Simulation summary

LuPaO₄ (R3̄m, no. 166); r2SCAN; magnetic moment: 0.0 μB/atom
Y₂Mo₃O₁₂ (R3̄c, no. 167); r2SCAN; shear modulus: 15 GPa; Young's modulus: 39 GPa
Sr₂Ta₂O₇ (Fd3̄m, no. 227); PBE0; theoretical least direct gap: 3.87 eV; theoretical band gap with spin-orbit coupling: 3.82 eV; density: 7.18 g/cm³; energy above competing phases: 59 meV/atom [expt.: Sr2Ta2O7 (Cmcm): band gap 4.6 eV, band gap 4.6 eV (powder)]
InSnO2 (I4mm); r2SCAN; formation energy: -1.2 eV/atom
Li2HfTiRh2GeSi (R3m), temperature: 900, bands: hse06, carriers: holes, doping: 19; r²SCAN's bands fitted to HSE06's (with spin-orbit coupling); band gap of the bands used, in HSE06 with spin-orbit coupling: 1.87 eV
Ti₂InN MAX phase; r²SCAN, for the best-conducting or the mean polarisation (remark: above a zero of ε1 at 0.75 eV that is too damped to count); energy of the lowest plasmon for the best-conducting or the mean polarisation: 14.45 eV
K₃Bi₃Ti₄V₂O₁₈ (P2, no. 3); r2SCAN; formation energy: -2.5 eV/atom
chalcopyrite ZnSnP2 (I-42d), (111) surface; r2SCAN (remark: may be polar); surface energy: 1.0 J/m2
Cd4BeSe5 (I-4); strained cells' levels (r²SCAN, without spin-orbit coupling); electrons' deformation potential: 4.4 eV
GaOCl (Pca2₁, no. 29); HSE06 with spin-orbit coupling; spin splitting at the conduction edge in HSE06: 0.000 meV; band gap with spin-orbit coupling in HSE06: 4.36 eV; spin splitting at the valence edge in HSE06: 0.000 meV; linear coefficient of the valence edge's spin splitting in HSE06: 0.02 eV Å; linear coefficient of the conduction edge's spin splitting in HSE06: 0.01 eV Å; excess of the least direct gap over the band gap with spin-orbit coupling in HSE06: 0.00 eV
Pd₄Au₄Sb (I4/mmm, no. 139), spin-orbit: if heavy; Ziman's formula (on r²SCAN's electron-phonon coupling, with PBEsol's spin-orbit correction); rise of the phonon-limited resistivity with temperature at 300 K in r2SCAN, with any correction for spin-orbit coupling: 0.343 % per K
LiC6 (Cmmm); phonons alone in r²SCAN, at 300 K; mean free path of electrons at 300 K in r2SCAN: 27.7 nm